Computed values

germanium-doped tetragonal-phase Hf0.5Zr0.5O2 (P42/nmc), doping level 6.25% of cation sites (polar-phase (111) in-plane lattice, ε_∥ = 0%, this phase in its lowest-energy epitaxial orientation, single quasirandom Hf15Zr15Ge2O64 supercell) was studied in GGA-PBEsol (remark: not checked against measurements), where its direction-averaged optical permittivity equals 5.31. AlCl3 adsorbed on bare tetragonal SrTiO3(001), TiO2-ended (coverage 0.83 per nm², intact) was studied in r²SCAN+rVV10 (remark: partly dissociated, with a bond stretched by over 18%; the real surface's reconstruction is left out), where its Q_Bader(adsorbate), net equals 0.33 e and its VL shift upon adsorption equals 1.16 eV. (cyclopentadienyl)tris(dimethylamido)hafnium adsorbed on a full inhibitor layer of iodoethane (bound by EtI → C2H5* + I*; 1.7 per nm²), less one molecule per cell, on amorphous HfO2 with 6.7 OH per nm² (1.19 nm² cell, gas at 10 Pa) was studied in transition-state theory on optB88-vdW//r²SCAN+rVV10 (remark: not checked against measurements; one patch of a glass that a learned potential made; with estimated vibrations), where its log₁₀ of the equilibrium fractional surface coverage of the undissociated molecule at 250 °C, reactions excluded equals -1.2. Within HSE06 (relaxed in HSE06), Cl on O's site in amorphous In-Ga-Zn oxide (In:Ga:Zn = 4:2:3) (at an O site originally bonded to Zn at 2.08 Å, In at 2.11 Å, In at 2.18 Å, In at 2.21 Å) (remark: a learned potential made the glass; not checked against measurements; one site in one model) is found to have a ΔE_rxn of O vacancy filling (½Cl2 reference, charge 0 → +1, E_F = E_C, negative when favored) of -1.24 eV and a ΔE_rxn of O vacancy filling (½Cl2 reference, charge +2 → +1, E_F = E_C, negative when favored) of -1.16 eV. The reaction O-H* + Si(OH)(OtBu)3 → O-Si(OH)(OtBu)2* + tBuOH (Si(OH)(OtBu)3 = tris(tert-butoxy)(hydroxy)silane) on methylated a-SiO2 slab modeling SiOCH, bearing 2.8 Si-CH3 groups and 1.4 OH groups per nm² (1.45 nm² surface unit cell, gas-phase pressure of 10 Pa) was studied in transition-state theory on r²SCAN+rVV10 (remark: this method missed its lab check on sticking probabilities; one patch of a glass that a learned potential made; the slab may have a lower form), where its Arrhenius activation energy for reaction from the adsorbed state (250 °C) equals 1.14 eV, its log10(ν / s⁻¹) of the reaction out of the adsorbed state at 250 °C equals 11.8, its log10[k(250 °C)/s⁻¹] for the adsorbed precursor state reacting equals 0.8, its log k_b (base 10, backward reaction, s⁻¹) at 250 °C equals 0.9 and its log10 of the reaction probability at 250 °C equals -9.6. Within r²SCAN, an O atom (bonded to 1 In and 3 Zn; 3.13 Å from the defect) at an O vacancy (charge 0; the missing O was bonded to 2 In and 2 Zn; nearest metals In at 1.4 Å, Zn at 2.1 Å, In at 2.7 Å, Zn at 3.2 Å and Zn at 3.3 Å) in amorphous In-Zn oxide (In:Zn = 1:3) (remark: not checked against measurements; a learned potential made the glass; includes a lasting rearrangement of the glass; with the core hole its sign may differ) is found to have an initial-state O 1s core-level shift (CLS) from the mean O binding energy in the defect-free film of -0.08 eV and an initial-state O 1s core-level binding energy shift relative to the same atom in the defect-free structure of -0.15 eV. CH2NCH bound to the (001) face of β-Mo2N terminated by both molybdenum and nitrogen was studied in optB88-vdW//rev-vdW-DF2 (remark: the same calculation in rev-vdW-DF2 missed its lab check; the program warned about an electronic state), where its formation energy relative to CH4(g), NH3(g) and H2(g) equals 1.25 eV. the reactant complex of the gas-phase ligand exchange MoOF4 + AlCl3 → MoOClF3 + AlCl2F (singlet) was studied in ωB97X-D3(BJ), where its d(Mo–F) for the bond broken by the reaction equals 1.97 Å, its Mo-F MBO (bond broken on reaction) equals 0.49, its d(Al–Cl) for the bond broken by the reaction equals 2.10 Å, its Al-Cl MBO (bond broken on reaction) equals 1.14, its r_Mo–Cl (bond formed during the reaction) equals 3.83 Å and its Mayer bond order of the new Mo–Cl bond made by the reaction equals 0.05. a pair of neutral Ni and Os atoms in vacuum (energies in the center-of-mass system, classical scattering by the repulsive branch of the lowest state identified) was studied in scalar-relativistic LDA (remark: not checked against measurements), where its momentum transfer cross-section σ_mt at a collision energy of 100 eV equals 4.00 Å², its momentum transfer cross-section σ_mt at a collision energy of 300 eV equals 2.67 Å², its momentum transfer cross-section σ_mt at a collision energy of 1000 eV equals 1.58 Å² and its momentum transfer cross-section σ_mt at a collision energy of 3000 eV equals 0.893 Å². the splitting of Ta(C2H5)Br4* into TaBr4* and C2H5* on the Al3Ta(110) surface with aluminum as the outermost layer was studied in harmonic transition-state theory on optB88-vdW//rev-vdW-DF2 (remark: the same calculation in rev-vdW-DF2 missed its lab check on barriers; the barrier may be too low, as DFT didn't follow the whole path), where its lg(k_fwd/s⁻¹) at 200 °C equals 11.2, its lg(k_fwd/s⁻¹) at 300 °C equals 11.5, its lg(k_fwd/s⁻¹) at 400 °C equals 11.7 and its log10 of the reverse reaction rate per site in s⁻¹ at unit coverages and 300 °C equals 1.2. In experiments on LaRhIn2 (Cmcm), a = 4.482, b = 10.257, c = 7.951 Å (diffraction, on the paper's own axes). LaRhIn2 (Cmcm) (axes a < c < b) was studied in r²SCAN, where its unit cell dimension a equals 4.573 Å, its b lattice parameter equals 10.156 Å and its lattice constant c equals 8.007 Å. Within r²SCAN, an In atom (with a share of the trapped electrons; neighbours O at 2.11, 2.13, 2.23, 2.31 and 2.38 Å; nearest metal Ga at 2.78 Å; 1.95 Å from the defect) at an O vacancy (charge 0; the missing O was bonded to 2 In and 1 Ga; nearest metals Ga at 1.6 Å, In at 2.0 Å, In at 2.6 Å, In at 2.9 Å and In at 3.7 Å) in amorphous In-Ga-O with In:Ga = 3:1 (remark: a learned potential made the glass) is found to have an excess s-electron population in the atomic sphere over that of the same atom in the absence of the defect of 0.05.